DFT results

We ran DFT (r2SCAN) on Fe2Ni7 (space group P-62m) (-1.2% biaxial strain in the (10-10) plane) and found that its density of states within about 0.2 eV of the Fermi energy is 0.787 states/eV per atom, its spin polarization ratio near the Fermi energy is -64.75 %, its maximum atom-resolved spin moment is 2.953 μ_B, its E_strained − E_unstrained is 4.112 meV/atom and its mean in-plane stress (negative in compression) is -4.791 GPa.
When RhAgCu2 (space group Pmm2) is calculated with HSE03, the density of states within about 0.2 eV of the Fermi energy is 0.477 states/eV per atom.
When PbV2O6 (space group P-31m) (on the lattice of CaV2O6) is calculated with DFT-PBEsol, the density of states within about 0.2 eV of the Fermi energy is 0.195 states/eV per atom.
When Nb8Mn (space group I4/mmm) is calculated with HISS, the density of states within about 0.2 eV of the Fermi energy is 0.959 states/eV per atom.
We ran optB86b-vdW on CrNi3Se2S2 (space group Cmm2) and found that its density of states within about 0.2 eV of the Fermi energy is 1.019 states/eV per atom.
We ran AM05 on Ca3ZnO (space group Pm-3m) (+2% biaxial strain in the (110) plane) and found that its density of states within about 0.2 eV of the Fermi energy is 0.642 states/eV per atom, its E_strained − E_unstrained is 6.061 meV/atom and its mean in-plane stress (negative in compression) is 2.185 GPa.
When Sr2RhCdN (space group P4/mmm) is calculated with DFT (r2SCAN), the density of states within about 0.2 eV of the Fermi energy is 0.370 states/eV per atom, the arithmetic mean of the Voigt and Reuss shear moduli is 35.18 GPa, the Hill-averaged Young's modulus is 89.67 GPa, the c11 is 109.3 GPa, the c12 is 14.93 GPa and the c13 is 36.83 GPa.
When LuIrAl (space group P-62m) is calculated with r²SCAN+SOC, the density of states within about 0.2 eV of the Fermi energy is 0.583 states/eV per atom.
When Zr5TaSi4 (space group P4/m) (+2.4% biaxial strain in the (001) plane) is calculated with DFT (LDA), the density of states within about 0.2 eV of the Fermi energy is 0.653 states/eV per atom.
We ran vdW-DF3-opt2 on Zr3Ti3Ta2N2 (space group Fmmm) and found that its density of states within about 0.2 eV of the Fermi energy is 0.771 states/eV per atom.
When Pd2In3 (space group P-3m1) (+2.4% biaxial strain in the (0001) plane) is calculated with rSCAN, the density of states within about 0.2 eV of the Fermi energy is 0.295 states/eV per atom.
When UFe2Si2 (space group I4/mmm) (+2.25% biaxial strain in the (001) plane) is calculated with DFT (r2SCAN) (remark: doubtful), the density of states within about 0.2 eV of the Fermi energy is 0.615 states/eV per atom, the spin polarization ratio near the Fermi energy is -35.91 %, the maximum atom-resolved spin moment is 2.489 μ_B, the E_strained − E_unstrained is 12.29 meV/atom and the mean in-plane stress (negative in compression) is 4.449 GPa.
We ran DFT-PBEsol on BaNa4Y4 (space group I4/mmm) and found that its density of states within about 0.2 eV of the Fermi energy is 1.358 states/eV per atom, its c11 is 43.40 GPa, its c12 is -0.55 GPa, its c13 is 16.15 GPa, its c33 is 27.65 GPa and its c44 is 11.25 GPa.
We ran DFT-PBEsol on TaCo2Al (space group Fm-3m) (+1% biaxial strain in the (001) plane, other dimensions held) and found that its density of states within about 0.2 eV of the Fermi energy is 0.395 states/eV per atom, its Fermi-surface average of v_F is 2.999 10⁵ m/s, its maximum atom-resolved spin moment is 0.987 μ_B, its E_strained − E_unstrained is 3.550 meV/atom and its mean in-plane stress (negative in compression) is 4.710 GPa. Measurements on unstrained TaCo2Al (Fm-3m) find an ordered moment of 0.75 μB (for Co).
We ran optPBE-vdW on Fe2AgMg3 (space group P4/mmm) and found that its density of states within about 0.2 eV of the Fermi energy is 0.665 states/eV per atom, its spin polarization ratio near the Fermi energy is -49.08 % and its maximum atom-resolved spin moment is 2.355 μ_B.
When Ti3V3C4 (space group P3m1) is calculated with DFT (LDA), the density of states within about 0.2 eV of the Fermi energy is 0.579 states/eV per atom, the spin polarization ratio near the Fermi energy is 5.11 % and the maximum atom-resolved spin moment is 0.455 μ_B.
We ran DFT (LDA) on Ca2SrCuO4 (space group Cmmm) and found that its density of states within about 0.2 eV of the Fermi energy is 0.082 states/eV per atom.
When LaGaAsBi (space group C2221) (at 0.5 GPa) is calculated with v2-sregTM, the density of states within about 0.2 eV of the Fermi energy is 0.077 states/eV per atom.
When PbSn2HgSe4 (space group Cmmm) is calculated with MGGAC, the density of states within about 0.2 eV of the Fermi energy is 0.092 states/eV per atom.
When CuO2F (space group C2221) is calculated with vdW-DF-C09, the density of states within about 0.2 eV of the Fermi energy is 0.215 states/eV per atom.
We ran DFT-PBEsol on MoRuCo (space group Amm2) (+1% biaxial strain in the (001) plane, other dimensions held) and found that its density of states within about 0.2 eV of the Fermi energy is 1.035 states/eV per atom, its E_strained − E_unstrained is 5.318 meV/atom and its mean in-plane stress (negative in compression) is 6.692 GPa.
We ran LDA (VWN) on FeMn (space group Pmma) (remark: doubtful) and found that its density of states within about 0.2 eV of the Fermi energy is 1.173 states/eV per atom and its Fermi-surface average of v_F is 3.114 10⁵ m/s.
When B2 PdAl (space group Pm-3m) (+0.8% biaxial strain in the (001) plane) is calculated with DFT-PBEsol, the density of states within about 0.2 eV of the Fermi energy is 0.316 states/eV per atom and the Fermi-surface average of v_F is 10.44 10⁵ m/s.
When TiNi2Pt (space group P4/mmm) (-1.5% biaxial strain in the (001) plane) is calculated with DFT-PBEsol (remark: doubtful: the average over energy may be far from the value at the Fermi level itself, and can even change the other way), the density of states within about 0.2 eV of the Fermi energy is 0.262 states/eV per atom.
We ran DFT (r2SCAN) on MnNi5Al4 (space group P4/mmm) and found that its density of states within about 0.2 eV of the Fermi energy is 0.448 states/eV per atom, its spin polarization ratio near the Fermi energy is -15.67 % and its maximum atom-resolved spin moment is 3.630 μ_B.
We ran DFT (r2SCAN) on Ti4Cu3 (space group I4/mmm) and found that its density of states within about 0.2 eV of the Fermi energy is 0.589 states/eV per atom.
We ran hybrid DFT (HSE06) on MnAuCoGe (space group F-43m) and found that its density of states within about 0.2 eV of the Fermi energy is 0.185 states/eV per atom, its spin polarization ratio near the Fermi energy is -31.87 % and its maximum atom-resolved spin moment is 4.329 μ_B.
When Ir2CuAl (space group P4/mmm) is calculated with r²SCAN+SOC, the density of states within about 0.2 eV of the Fermi energy is 0.878 states/eV per atom.
When Ti4Si2CN (space group P-3m1) is calculated with optB88-vdW, the density of states within about 0.2 eV of the Fermi energy is 0.432 states/eV per atom.
We ran DFT (LDA) on TiSiGe (space group Amm2) and found that its density of states within about 0.2 eV of the Fermi energy is 0.284 states/eV per atom.
We ran WC on CuZn5 (space group Cmmm) (on the lattice of AgZn5) and found that its density of states within about 0.2 eV of the Fermi energy is 0.313 states/eV per atom.
When Sc4FeCo3 (space group P4/mmm) is calculated with DFT (r2SCAN) (remark: doubtful), the density of states within about 0.2 eV of the Fermi energy is 0.627 states/eV per atom.